DFT results

| formula | symmetry | system | functional | result | measured |
|---|---|---|---|---|---|
| fluorite-type platinum dialuminide | Fm-3m | uniaxial strain ε = +1.2% along [111] | r²SCAN | unit-cell parameter a 5.913 Å; mass per unit volume 8.004 g/cm3; mean nearest-neighbor separation 2.557 Å; minimum first-shell coordination distance d_min of Al 2.557 Å; longest Al bond length in the first coordination shell 2.571 Å; mean ε_trans -0.396 % | unstrained PtAl2 (cF12, Fm-3m): a = 5.92 Å; unstrained PtAl2 (Fm-3m): density 7.963 g/cm³ (X-ray) |
| BaCaBeSb2 | Cmc21 | +0.8% biaxial strain in the (100) plane | r²SCAN | unit-cell parameter a 4.533 Å; unit cell dimension b 18.12 Å; lattice parameter c 7.417 Å; mass per unit volume 4.687 g/cm3; mean nearest-neighbor separation 2.922 Å; minimum first-shell coordination distance d_min of Sb 2.654 Å | - |
| CaP | P-6m2 | - | GGA-PBEsol | unit-cell parameter a 4.428 Å; lattice parameter c 5.494 Å; mass per unit volume 2.530 g/cm3; mean nearest-neighbor separation 2.632 Å | - |
| monoclinic barium dicarbide (BaC2) | C2/c | - | HSE | unit-cell parameter a 7.571 Å; unit cell dimension b 4.770 Å; lattice parameter c 8.194 Å; mass per unit volume 3.836 g/cm3; mean nearest-neighbor separation 1.820 Å; lattice angle β of the conventional cell 109.2 ° | BaC2 (I4/mmm): density 3.9 g/cm³ (X-ray density) |
| hexagonal NaCsS | P-6m2 | - | r²SCAN | unit-cell parameter a 4.689 Å; lattice parameter c 5.104 Å; mass per unit volume 3.211 g/cm3; mean nearest-neighbor separation 3.045 Å | - |
| InAlP2 | R3m | - | HSE | unit-cell parameter a 4.019 Å; lattice parameter c 39.48 Å; mass per unit volume 3.676 g/cm3; mean nearest-neighbor separation 2.426 Å | - |
| NiPdAu2Sn8 | I4/mmm | - | r²SCAN | unit-cell parameter a 6.480 Å; lattice parameter c 13.32 Å; mass per unit volume 8.960 g/cm3; mean nearest-neighbor separation 2.767 Å | - |
| monoclinic dinickel boride (Ni2B) | C2/m | - | r²SCAN | unit-cell parameter a 7.665 Å; unit cell dimension b 2.953 Å; lattice parameter c 5.575 Å; mass per unit volume 8.123 g/cm3; mean nearest-neighbor separation 1.986 Å; lattice angle β of the conventional cell 123.8 ° | Ni2B (I4/mcm): density 8.03 g/cm³ (X-ray) |
| beta-V2O5 | P21/m | +1.2% biaxial strain in the (001) plane | r²SCAN+D3(BJ) | unit-cell parameter a 6.342 Å; unit cell dimension b 3.577 Å; lattice parameter c 6.994 Å; mass per unit volume 3.807 g/cm3; mean nearest-neighbor separation 1.694 Å; minimum first-shell coordination distance d_min of O 1.560 Å | V2O5 (P21/m): a = 7.102, b = 3.567, c = 6.274 Å (powder X-ray diffraction, on the paper's own axes); unstrained V2O5 (shcherbinaite, Pmmn): density 3.36 g/cm³ (synthetic) |
| monoclinic CoK2F2Br2 | C2/m | under biaxial strain of +2% in the (001) plane | HSE | unit-cell parameter a 13.01 Å; unit cell dimension b 4.107 Å; lattice parameter c 7.404 Å; mass per unit volume 3.332 g/cm3; mean nearest-neighbor separation 2.358 Å; minimum first-shell coordination distance d_min of F 1.928 Å | - |
| tetragonal Lu2Ba2O5 | P4/mmm | under biaxial strain of +3% in the (001) plane | r²SCAN | unit-cell parameter a 4.436 Å; lattice parameter c 8.133 Å; mass per unit volume 7.309 g/cm3; mean nearest-neighbor separation 2.333 Å; minimum first-shell coordination distance d_min of Ba 2.828 Å; longest Ba bond length in the first coordination shell 3.204 Å | - |
| tetragonal CdCa4Ba | P4/mmm | - | r²SCAN | unit-cell parameter a 3.988 Å; lattice parameter c 15.52 Å; mass per unit volume 2.758 g/cm3; mean nearest-neighbor separation 3.647 Å; minimum first-shell coordination distance d_min of Cd 3.337 Å; longest Cd bond length in the first coordination shell 3.337 Å | - |
| trigonal Mg2BaN2 | P-3m1 | - | r²SCAN | unit-cell parameter a 3.674 Å; lattice parameter c 6.699 Å; mass per unit volume 4.538 g/cm3; mean nearest-neighbor separation 2.334 Å; minimum first-shell coordination distance d_min of Mg 2.193 Å; longest Mg bond length in the first coordination shell 2.196 Å | - |
| Ir2Ni | Immm | - | r²SCAN | unit-cell parameter a 2.703 Å; unit cell dimension b 3.686 Å; lattice parameter c 7.849 Å; mass per unit volume 18.81 g/cm3; mean nearest-neighbor separation 2.605 Å | - |
| orthorhombic V2TiZrN4 | Pmmm | - | r²SCAN | unit-cell parameter a 3.032 Å; unit cell dimension b 4.298 Å; lattice parameter c 6.038 Å; mass per unit volume 6.269 g/cm3; mean nearest-neighbor separation 2.081 Å | - |
| InS | Pnnm | +1.6% biaxial strain in the (001) plane | r²SCAN | unit-cell parameter a 4.792 Å; unit cell dimension b 10.82 Å; lattice parameter c 3.943 Å; mass per unit volume 4.771 g/cm3; mean nearest-neighbor separation 2.544 Å; minimum first-shell coordination distance d_min of S 2.544 Å | InS (Pnnm): a = 4.443, b = 10.642, c = 3.94 Å (diffraction, on the paper's own axes); unstrained InS (Pnnm): density 5.18 g/cm³ |
| orthorhombic InZrSc2 | Pmmm | - | GGA-PBEsol | unit-cell parameter a 3.191 Å; unit cell dimension b 4.342 Å; lattice parameter c 6.389 Å; mass per unit volume 5.551 g/cm3; mean nearest-neighbor separation 3.126 Å | - |
| orthorhombic In3Zn3Pt2PdZr3 | Imm2 | external pressure of 20 GPa | r²SCAN | unit-cell parameter a 4.483 Å; unit cell dimension b 13.45 Å; lattice parameter c 6.348 Å; mass per unit volume 11.38 g/cm3; mean nearest-neighbor separation 2.730 Å; minimum first-shell coordination distance d_min of Zn 2.715 Å | - |
| trigonal Al5GaN6 | P31m | - | r²SCAN | unit-cell parameter a 5.401 Å; lattice parameter c 5.019 Å; mass per unit volume 3.781 g/cm3; mean nearest-neighbor separation 1.892 Å | - |
| tetragonal Mo4Ta | I4/m | under biaxial strain of +3.6% in the (001) plane | r²SCAN | unit-cell parameter a 7.361 Å; lattice parameter c 3.107 Å; mass per unit volume 11.14 g/cm3; mean nearest-neighbor separation 2.783 Å; minimum first-shell coordination distance d_min of Mo 2.773 Å; longest Mo bond length in the first coordination shell 2.825 Å | - |
| tetragonal Sn2Mg2Sr | I4/mmm | uniaxial strain ε = -1.2% along [110] | r²SCAN | unit-cell parameter a 4.753 Å; lattice parameter c 12.41 Å; mass per unit volume 4.428 g/cm3; mean nearest-neighbor separation 3.039 Å; minimum first-shell coordination distance d_min of Sr 3.630 Å; longest Sr bond length in the first coordination shell 3.908 Å | - |
| orthorhombic TiAuAgCs2S4 | C222 | external pressure of 1 GPa | r²SCAN | unit-cell parameter a 5.898 Å; unit cell dimension b 13.70 Å; lattice parameter c 6.013 Å; mass per unit volume 5.105 g/cm3; mean nearest-neighbor separation 2.609 Å; minimum first-shell coordination distance d_min of Ag 2.548 Å | - |
| ScAgSeTe | R-3m | at 1 GPa | r²SCAN | unit-cell parameter a 4.407 Å; lattice parameter c 34.91 Å; mass per unit volume 6.098 g/cm3; mean nearest-neighbor separation 2.754 Å; minimum first-shell coordination distance d_min of Se 2.664 Å; longest Se bond length in the first coordination shell 2.834 Å | - |
| ScHf4Ti | Amm2 | - | r²SCAN | unit-cell parameter a 4.969 Å; unit cell dimension b 9.524 Å; lattice parameter c 5.501 Å; mass per unit volume 10.29 g/cm3; mean nearest-neighbor separation 3.068 Å; minimum first-shell coordination distance d_min of Hf 3.047 Å | - |